In2ZrTe3 (C2/m) by PET-OMat-S (machine-learned potential) (remark: without LO-TO splitting) => highest zone-center phonon frequency 173 cm⁻¹
VRuNiGa (I-4m2), (100) surface, 7.6 Å film by mBEEF => density of states within about 0.2 eV of the Fermi level 0.747 states/eV per atom
Y₂Pt₄CuGe₃ (P-4m2, No. 115) by r2SCAN meta-GGA => lattice constant a 4.218 Å, lattice constant c 10.16 Å
ilmenite-type MgGeO₃, Co on the Mg site, doped with 12.5% cobalt by HSE06 hybrid DFT => calculated widest gap near the Fermi level 4.733 eV, calculated gap between filled and empty levels 4.733 eV, net spin moment of the cell 3 μB, largest spin moment on one atom 2.670 μB [experiment: undoped MgGeO3 (Pbca): optical gap = 5.68 eV (polycrystal, 295 K, diffuse reflectance)]
La4PdZn (P4/mcc), In substituting for Pd, 1 in 4 by GGA-PBEsol => lattice constant a 7.642 Å, lattice constant c 5.714 Å, mean distance from the doped site to its 10 nearest neighbours 3.202 Å, change in volume per atom 0.995 %
(11-20) Bi₂Sb₂Te₃ surface (R-3m, No. 166), 4.4 Å thick layer by GGA-PBEsol => surface energy 0.32 J/m²
HfNb₂Cr₂N₅ (R3m, No. 160), Co on the Cr site (site 1 of 2), 1-in-8 replacement by GGA-PBEsol => substitution energy 1.27 eV
Ca3Al2As4 (C2/c), In substituting for Al, 1 in 8 by r2SCAN0 => calculated widest gap near the Fermi level 2.590 eV, calculated gap between filled and empty levels 2.590 eV
Heusler FeCo2Ge (Fm-3m), Mg substituting for Co, 25% Mg by GGA-PBEsol => density of states within about 0.4 eV of the Fermi level 0.974 states/eV per atom, spin polarisation near the Fermi level -40.21 %, net spin moment of the cell 7.009 μB, largest spin moment on one atom 2.395 μB
(100) RuCoNiAl surface (I-4m2, No. 119), 3.6 Å thick layer by GGA-PBEsol => work function 4.60 eV
Hf₄Nb₂TiC₇ (Imm2, No. 44), neutral missing C atom (site 6 of 7), 28-site supercell, all Δμ = 0 relative to the elemental phases by r2SCAN meta-GGA => formation energy 0.87 eV
(010) alpha-Rb₂Te surface (Pnma, No. 62), 5.5 Å thick layer by vdW-DF3-opt2 (remark: doubtful: it includes the strain energy of another functional's geometry) => surface energy 0.22 J/m²
(11-20) SnGe₃Se₃Te surface (R3m, No. 160), 10.1 Å thick layer by GGA-PBEsol => surface energy 0.37 J/m²
Mo₃VS₆Se₂ (P3m1, No. 156) by rVV10 => density of states within about 0.4 eV of the Fermi level 0.173 states/eV per atom, spin polarisation near the Fermi level -31.43 %, largest spin moment on one atom 0.762 μB
Hf₅Zn₃ (P4/mmm, No. 123) by r2SCAN meta-GGA => density of states within about 0.2 eV of the Fermi level 0.582 states/eV per atom
(110) Pd₄NiAl₅ surface (P4/mmm, No. 123), 4.2 Å thick layer by r2SCAN meta-GGA => work function 4.84 eV